Computed values

nickel tin antimonide (NiSnSb) (Pmn2₁) by MACE-MPA-0 (machine-learned potential) (remark: doubtful: it relaxed to a cell whose proportions differ from the given one's by over 8%) -> E_form -0.18 eV per atom
K3MgZn2As3O12 (C2) by DFT-PBEsol -> E_form -1.71 eV per atom
Co2ZnSi (P4/mmm) by SevenNet-l3i5 (machine-learned potential) -> E_form -0.39 eV per atom
iron aluminum silicide (FeAl₆Si₂) (P6̄2m) by MACE-MPA-0 (machine-learned potential) -> E_form -0.09 eV per atom
Al₂Ga₄AsP₅ (P1) by PET-MAD-S 1.6+D3(BJ) (machine-learned potential) -> E_form -0.56 eV per atom
rubidium thallium indium iodide (RbTlIn₂I₄) (P2/m) by DFT (LDA) (remark: doubtful: it includes the strain energy of another functional's geometry) -> E_form -0.94 eV per atom
LaRh₆In₅ intermetallic (Cmmm) by MACE-MPA-0 (machine-learned potential) -> E_form -0.49 eV per atom
anti-rutile Ti₂N by DFT (LDA) (remark: doubtful: it includes the strain energy of another functional's geometry) -> E_form -1.63 eV per atom; vs observed: formation enthalpy -397.4 kJ/mol (handbook value quoted as experimental)